Formula; Symmetry; Case; Theory; Remark; Result; measured
trigonal CaSiAsBr3; No. 156; temperature: 300, carriers: holes, doping: 19; strained cells' stresses (r2SCAN+D3); -; P-wave modulus M as provided to AMSET 38 GPa; -
BaSb2O4; C2/m; -; r2SCAN; -; "highest hole effective mass in any crystal direction 33.71 m_e; separation ΔE between the top valence band and the next lower band at the hole band edge 0.39 eV; minimum energy separation to the next conduction band for states near the CBM 0.32 eV; closest approach in energy of the top valence band to the next lower band around the VBM 0.08 eV; averaged effective mass of the heavier carrier type (electron or hole) 1.61 m_e; mean effective mass ratio max(me*, mh*)/min(me*, mh*) 1.07"; -
tetragonal ThBiN; No. 129; -; r2SCAN; -; ΔEf -1.4 eV/atom; -
tetragonal LaK2F5; No. 123; -; r2SCAN+rVV10; -; calculated Eg 5.9 eV; -
monoclinic AlPN2; No. 9; -; HSE06; -; cell volume per atom 13 A^3/atom; -
monoclinic LuGeF7; No. 14; -; PBE0; -; calculated Eg 9.2 eV; -
monoclinic Na4BN5; No. 10; -; r2SCAN; -; net spin moment 0.0 Bohr magnetons per atom; -
monoclinic MnF3; No. 15; temperature: 300; Boltzmann equation in r2SCAN+U; without scattering by spins; "average lattice thermal conductivity at 300 K (r2SCAN+U) 4.63 W/(m K); lowest directional κL at 300 K (r2SCAN+U, phonon BTE) 3.34 W/(m K)"; -
orthorhombic Zn4Si2O7(OH)2·H2O; No. 44; -; r2SCAN; -; calculated lowest direct bandgap 4.03 eV; -
hexagonal Hf2SbTe; No. 187; -; rev-vdW-DF2; -; "ρ 10.67 g/cm³; energy above the convex hull of competing phases 77 meV/atom; N(EF) 0.81 per eV per atom"; -
orthorhombic PtIrW; No. 62; -; r2SCAN; -; cell volume per atom 15 A^3/atom; -
cubic Au2BaK; No. 225; wavelength: 633, thickness: 10; PBEsol, for the best-conducting or the mean polarisation; -; ħω_p of the lowest plasmon (most conductive polarisation or polarisation average) 1.75 eV; -
SrPd2P2; I4/mmm; -; r2SCAN; -; ΔEf -0.9 eV/atom; -
TeO2; P-421m; -; r2SCAN+rVV10; -; "ρ 5.23 g/cm³; energy above the convex hull of competing phases 27 meV/atom; cohesive energy per atom 3.83 eV/atom"; "TeO2 (P41212): cohesive energy = 3.57 eV per atom (heats of formation); TeO2 (tetragonal, P41212): density = 6.018 g/cm³ (298 K, X-ray density)"
Th2Be3Ge; P-6m2; -; r2SCAN; the magnetic order is undecided; net spin moment 0.1 Bohr magnetons per atom; -
β-V2O5; -; -; HSE06; -; calculated Eg 2.9 eV; V2O5 (Pmmn): band gap = 2.2 eV (indirect)
tetragonal HgBa2; No. 139; -; anisotropic Eliashberg theory in PBEsol; -; Tc (aniso. Eliashberg) 0.3 K; -
Ti3AlC; Pm-3m; (310) surface; r2SCAN; -; γ_surf 2.5 J/m2; -
La4Rh3; I-43d; -; r2SCAN; -; net spin moment 0.0 Bohr magnetons per atom; -
orthorhombic UBeO4; No. 63; -; HSE06; -; calculated lowest direct bandgap 3.74 eV; -
orthorhombic HgAu2P2; No. 63; -; HSE06; -; calculated Eg 0.0 eV; -
orthorhombic AgPd3Sc; No. 65; -; r2SCAN; -; ΔEf -0.7 eV/atom; -
Ba2AuSb; Fm-3m; -; r2SCAN; -; r2SCAN-calculated ε_inf 14.85; -
alpha-AgGaO2; R-3m; -; r2SCAN+rVV10; -; calculated lowest direct bandgap 2.34 eV; AgGaO2 (Pna21): band gap = 2.19 eV (powder)
Rh2O3(II)-type Al2O3; -; -; PBEsol; without LO-TO splitting; highest Γ-point phonon frequency 786 1/cm; Al2O3 (corundum, R-3c): highest zone-centre phonon = 751 cm⁻¹ (ceramic, Raman backscattering)
hexagonal NbKS2; No. 194; -; G0W0@r2SCAN (with r2SCAN's spin-orbit coupling added); -; "calculated smallest direct gap from G0W0 with spin-orbit coupling 1.74 eV; calculated G₀W₀+SOC gap difference Eg(direct) − Eg(fundamental) 0.36 eV"; -
trigonal NpLi5O6; No. 151; -; r2SCAN; -; cell volume per atom 9 A^3/atom; -
KAlSn; P63/mmc; -; r2SCAN; -; "ρ 3.02 g/cm³; energy above the convex hull of competing phases 54 meV/atom; cohesive energy per atom 2.76 eV/atom"; -
La6PbBi; Fm-3m; -; r2SCAN; -; "ρ 7.92 g/cm³; energy above the convex hull of competing phases 45 meV/atom; N(EF) 1.31 per eV per atom"; -
tetragonal AgO; No. 131; -; HSE06; -; ρ 7.05 g/cm³; AgO (P21/c): density = 7.5 g/cm³ (298 K)
Al2TeO6; P42/mnm; -; r2SCAN; -; static relative permittivity 10; -
La2NF; R-3m; -; r2SCAN; -; net spin moment 0.0 Bohr magnetons per atom; -